DFT (r2SCAN) gives Ti<sub>2</sub>TaC<sub>2</sub> (titanium tantalum carbide) (space group Fddd) a ΔH<sub>f</sub> of -0.87 eV per atom. DFT (r2SCAN) predicts that KEuCr<sub>2</sub>O<sub>6</sub> (potassium europium chromium oxide) (space group P4/mmm) has a ΔH<sub>f</sub> of -2.41 eV per atom. r²SCAN+U gives Li2Mn3O7 (space group C2/m) a ΔH<sub>f</sub> of -1.98 eV per atom. DFT (r2SCAN) gives intermetallic MnNi<sub>3</sub> (space group P6<sub>3</sub>/mmc) a ΔH<sub>f</sub> of -0.18 eV per atom. r²SCAN+U predicts that Li<sub>5</sub>Ni<sub>2</sub>O<sub>8</sub>Sb (space group C2/m) has a ΔH<sub>f</sub> of -1.79 eV per atom. DFT (r2SCAN) predicts that PdF<sub>2</sub> (palladium fluoride) (space group I4<sub>1</sub>/amd) has a ΔH<sub>f</sub> of -1.34 eV per atom. In experiments on PdF2 (P42/mnm), the formation enthalpy is -495 kJ/mol (at 298 K, by solution calorimetry). DFT (r2SCAN) gives Gd<sub>3</sub>W<sub>2</sub>B<sub>10</sub> (gadolinium tungsten boride) (space group P2/m) a ΔH<sub>f</sub> of -0.51 eV per atom. DFT (r2SCAN) predicts that Sc2Tl (space group P63/mmc) has a ΔH<sub>f</sub> of -0.37 eV per atom. DFT (r2SCAN) predicts that Sr<sub>3</sub>Lu<sub>2</sub>O<sub>6</sub> (strontium lutetium oxide) (space group R-3c) has a ΔH<sub>f</sub> of -3.31 eV per atom. DFT (r2SCAN) predicts that BaYMn<sub>2</sub>O<sub>5</sub> (barium yttrium manganese oxide) (space group P4/mmm) has a ΔH<sub>f</sub> of -2.82 eV per atom. DFT (r2SCAN) predicts that Li<sub>3</sub>AgS<sub>2</sub> (lithium silver sulfide) (space group P4<sub>2</sub>/mcm) has a ΔH<sub>f</sub> of -1.15 eV per atom. r²SCAN+rVV10 gives BaMgS<sub>4</sub>Si (space group Ama2) a ΔH<sub>f</sub> of -1.61 eV per atom. r²SCAN+rVV10 predicts that FeSbO4 (space group Pnc2) has a ΔH<sub>f</sub> of -1.67 eV per atom. DFT (r2SCAN) predicts that EuNiO3 (space group Pnma) has a ΔH<sub>f</sub> of -2.17 eV per atom. DFT (r2SCAN) gives SrLaTiO<sub>4</sub> (strontium lanthanum titanium oxide) (space group P4/nmm) a ΔH<sub>f</sub> of -3.37 eV per atom. DFT (r2SCAN) predicts that Cs<sub>2</sub>PaF<sub>7</sub> (cesium protactinium fluoride) (space group C2/c) has a ΔH<sub>f</sub> of -3.77 eV per atom. DFT (r2SCAN) predicts that TbAgO<sub>2</sub> (terbium silver oxide) (space group R-3m) has a ΔH<sub>f</sub> of -2.48 eV per atom. r²SCAN+rVV10 gives LuOF (space group P4/nmm) a ΔH<sub>f</sub> of -4.17 eV per atom. DFT (r2SCAN) gives intermetallic Mg<sub>7</sub>Cd<sub>3</sub>Tl<sub>4</sub> (space group R3) a ΔH<sub>f</sub> of -0.04 eV per atom. r²SCAN+rVV10 gives Cs<sub>2</sub>CdPdCl<sub>6</sub> (cesium cadmium palladium chloride) (space group I4/mmm) a ΔH<sub>f</sub> of -1.61 eV per atom. r²SCAN+rVV10 predicts that SrPb<sub>2</sub>Cl<sub>6</sub> (strontium lead chloride) (space group P3) has a ΔH<sub>f</sub> of -1.94 eV per atom. r²SCAN+U gives NiVF7 (space group P-1) a ΔH<sub>f</sub> of -2.50 eV per atom. DFT (PBE) gives NaHf<sub>2</sub>N<sub>3</sub> (sodium hafnium nitride) (space group Cmc2<sub>1</sub>) a ΔH<sub>f</sub> of -1.27 eV per atom. hybrid DFT (HSE06) predicts that NaLuF4 (space group P3) has a ΔH<sub>f</sub> of -3.79 eV per atom.